Simulation summary

crystal; symmetry; system; theory; remark; theoretical band gap [eV]; observed
triclinic Cd4S4SeZn; P1; -; hybrid DFT (HSE06); -; 2.12; -
monoclinic HfSe8TaZr2; P2/m; -; DFT (LDA); -; 0.00; -
tetragonal Al4Pd5Y; P4/mmm; ε = +1.5% along [100], all other strain components zero; hybrid DFT (HSE06); -; 0.00; -
monoclinic NbSe6Sn2; C2/m; P = 1 GPa; HSE06+D3(BJ); -; 0.00; -
LaNiO3; R-3c; +1.2% uniaxial strain along [1-100]; DFT (LDA); -; 0.00; unstrained LaNiO3 (R-3c): band gap = 0 eV (a metal, no gap)
trigonal ErO8Rb3V2; P-3m1; under biaxial strain of +2.4% in the (11-20) plane; hybrid DFT (HSE06); not the ground state; 4.95; -
LaYSbP; R3m; -; TPSS; -; 0.00; -
tetragonal chromium monoboride; -; P = 5 GPa; DFT-PBEsol; -; 0.00; CrB (orthorhombic, Bf type, Cmcm) at ambient pressure: band gap = 0 eV (metallic, no gap)
monoclinic carbon tetrabromide; -; P = 4 GPa; DD-RSH-CAM; -; 4.43; -
cubic CdF3Na; Pm-3m; -; GW (G₀W₀@r²SCAN); -; 5.98; -
triclinic C8H21NO4Se; P-1; lattice parameters set to C8H21NO4S values; HSE06+D3(BJ); -; 5.87; -
trigonal InNiPd3Sb; P3m1; -; SCAN; -; 0.00; -
tetragonal CdPb3Se4; I4/mmm; P = 4 GPa; M06-SX; -; 0.43; -
orthorhombic Ge3Y; Cmcm; under biaxial strain of -1% in the (100) plane; DFT (LDA); -; 0.00; -
tetragonal Pb2SnTe4Zn; P4/mmm; P = 1 GPa; hybrid DFT (HSE06); -; 0.00; -
trigonal Ga8S3Se4Te; P3m1; under biaxial strain of -2.4% in the (0001) plane; PBEsol+D3; doubtful: the gap is so narrow that the bands may be crossed or inverted; 0.09; -